DFT results

CuH2 (P42/mnm, tetragonal); PET-MAD-S 1.6 (machine-learned potential); energy of formation 0.28 eV per atom
ZnSiCl6, ultrathin sheet; PBE; ionization potential 7.59 eV
hexagonal GaTe, ultrathin sheet, 4L; PBE+D3(BJ); cleavage energy 0.31 J/m²
InGaSSe (R3m), sheet, 4 layers; PET-MAD-S 1.6+D3(BJ) (machine-learned potential); cleavage energy 0.32 J/m²
LaNiBN (P4/nmm), (100) surface, 7.5 Å film; PBE; work function 2.96 eV
Cd2CaP2 (P-3m1, trigonal), (11-20) surface, 8.5 Å thick film; PBE+D3; ionization potential 4.20 eV
WMo3Se7Te (P1), As substituting for Se (site 1 of 7), 1 in 14; PBE+D3(BJ); lattice constant a 3.315 Å; lattice constant b 5.738 Å; lattice constant c 13.12 Å; mean distance from the doped site to its 3 nearest neighbours 2.531 Å; change in volume per atom -1.093 %
AlGaLi2O4 (C2/m, monoclinic); LDA (remark: doubtful: it includes the strain energy of another functional's geometry); energy of formation -2.72 eV per atom
InTe (I4/mcm); PBEsol; lattice constant a 8.323 Å; lattice constant c 7.055 Å; density 6.589 g/cm³; mean distance to the nearest neighbour 3.000 Å; shortest distance between two atoms 2.831 Å [experiment: a = 8.438, c = 7.141 Å (single crystal, 300 K, single-crystal X-ray diffraction), density = 6.29 g/cm³ (298 K)]
NiAs-type CrTe (P63/mmc, hexagonal), (10-10) surface, 3.6 Å thick film; PBE; work function 4.59 eV
MgGeN2 (P3m1, trigonal), (11-20) surface, 9.6 Å thick film; RPBE (remark: doubtful: it includes the strain energy of another functional's geometry); surface energy 0.95 J/m²
ordered Zn0.5Hg0.5S (P-4m2, tetragonal); MACE-MPA-0 (machine-learned potential); volume 23.4 Å³ per atom